Computed values

| formula | symmetry | experiment | method | vibrationally corrected PBEsol equilibrium volume at 300 K [A^3/atom] |
|---|---|---|---|---|
| TaZn2 | Fd-3m | - | PBEsol, at 300 K with vibrations | 14.47 |
| CaPbSn | Cmcm | - | PBEsol, at 300 K with vibrations | 28.58 |
| BeSi2As2 | I41/amd | - | PBEsol, at 300 K with vibrations | 19.16 |
| LaB2C4 | Cc | - | PBEsol, at 300 K with vibrations | 11.94 |
| Ra2Au3Ge5 | Ibam | - | PBEsol, at 300 K with vibrations | 23.26 |
| CaTaN2 | R-3m | - | PBEsol, at 300 K with vibrations | 11.93 |
| YZrSb | I4/mmm | - | PBEsol, at 300 K with vibrations | 24.56 |
| La2Hg2Cd12Zn3 | R-3m | - | PBEsol, at 300 K with vibrations | 21.34 |
| Sr2La2Sb3 | Fdd2 | - | PBEsol, at 300 K with vibrations | 33.21 |
| GaAlSb2 | P-4m2 | - | PBEsol, at 300 K with vibrations | 29.04 |
| Dy2AuAl6Si4 | R-3m | volume = 19.61 Å³/atom (293 K, diffraction) | PBEsol, at 300 K with vibrations | 19.42 |
| Y2Ru3Ge5 | Ibam | - | PBEsol, at 300 K with vibrations | 17.37 |